Simulation summary

## barium manganese rhodium phosphide (BaMnRhP2) (I-4m2)
r2SCAN results
volume per atom: 19.2 Å3/atom

## InBNP (P3m1), at a pressure of 2.5 GPa
r2SCAN results
volume per atom: 13.6 Å3/atom

## intermetallic RhCu2In (I-4m2)
LDA results
volume per atom: 13.6 Å3/atom

## TiZn2Si (C2/m)
HSE06 results
volume per atom: 14.2 Å3/atom

## intermetallic Sc2RhZn (P4/mmm)
vdW-DF3-opt1 results
volume per atom: 17.0 Å3/atom

## RbLuO2 (P63/mmc)
MACE-MPA-0 (machine-learned potential) results
volume per atom: 16.5 Å3/atom
expt.: RbLuO2 (R-3m): volume = 15.98 Å³/atom (diffraction)

## PdGa (Pm-3m)
PBEsol results
volume per atom: 14.4 Å3/atom
expt.: PdGa (P213): volume = 14.68 Å³/atom (295 K, diffraction)

## Sb2Se2Te (R-3m), -3% [0001] uniaxial strain
LDA results
volume per atom: 26.8 Å3/atom
expt.: unstrained Sb2Se2Te (R3m): volume = 28.79 Å³/atom (diffraction)

## In2Al3As2Sb3 (R3m)
PBEsol results
volume per atom: 28.7 Å3/atom

## intermetallic Fe5Pt (Cmmm)
r2SCAN results
volume per atom: 12.5 Å3/atom

## calcium magnesium antimonide (CaMg2Sb2) (P-3m1)
LDA results
volume per atom: 26.7 Å3/atom
expt.: volume = 28.51 Å³/atom (diffraction)

## In3Ga2Sb3Te3 (Pmm2)
HISS results
volume per atom: 33.6 Å3/atom

## MgCu2Al (C2/m)
LDA results
volume per atom: 13.3 Å3/atom

## LaAuO2 (P63/mmc)
PBEsol results
volume per atom: 18.9 Å3/atom

## BaSrBeAs2 (Cmc21)
r2SCAN results
volume per atom: 29.0 Å3/atom

## rubidium gold hydride (Rb2AuH5) (I4mm)
PBEsol results
volume per atom: 19.3 Å3/atom

## NiMn (R-3m)
HSE06 results
volume per atom: 13.8 Å3/atom
expt.: NiMn (P4/mmm): volume = 11.89 Å³/atom (diffraction)

## Ti4SiC2As (P-6m2)
HISS+SOC results
volume per atom: 12.7 Å3/atom

## intermetallic IrCu2Ga (P4/mmm)
HSE06 results
volume per atom: 13.0 Å3/atom

## magnesium zinc tungsten arsenide (MgZn2WAs4) (I-42m)
MACE-MPA-0 (machine-learned potential) results
volume per atom: 24.5 Å3/atom

## tantalum oxide (Ta2O5) (Cmmm), at a pressure of 4.5 GPa
PET-OMAD-S (machine-learned potential) results
volume per atom: 13.5 Å3/atom
expt.: Ta2O5 (Pmmm) at ambient pressure: volume = 12.73 Å³/atom (diffraction)

## GaAlNSb (P3m1)
PBEsol results
volume per atom: 17.2 Å3/atom

## V2SbS (R3m)
r2SCAN+rVV10 results
volume per atom: 16.1 Å3/atom

## actinium zinc vanadium nitride (AcZn2VN4) (I-42m), -2% [001] uniaxial strain
MACE-MPA-0+D3(BJ) (machine-learned potential) results
volume per atom: 12.8 Å3/atom

## intermetallic LiCu6In (P-6m2)
PET-OMAD-S (machine-learned potential) results
volume per atom: 12.7 Å3/atom

## barium scandium titanium oxide (Ba2ScTiO6) (Fm-3m)
r2SCAN results
volume per atom: 13.7 Å3/atom

## Ge3Si7 (R3m), +1.5% (0001) biaxial strain
GFN1-xTB (tight binding) results
volume per atom: 23.1 Å3/atom

## calcium lanthanum indium nitride (Ca2LaInN) (P4/mmm)
HISS results
volume per atom: 25.3 Å3/atom

## intermetallic YbNi4Cd (F-43m), -3% (111) biaxial strain
r2SCAN results
volume per atom: 13.4 Å3/atom

## α-GeTe (R3m)
r2SCAN results
volume per atom: 27.9 Å3/atom
expt.: GeTe (Fm-3m): volume = 27.27 Å³/atom (diffraction)

## intermetallic Ta2PtPd (Cmmm), +1.5% (001) biaxial strain
r2SCAN results
volume per atom: 16.4 Å3/atom

## CdI2-type VI2, -1.5% [1-100] uniaxial strain
MACE-MPA-0+D3(BJ) (machine-learned potential) results
volume per atom: 32.2 Å3/atom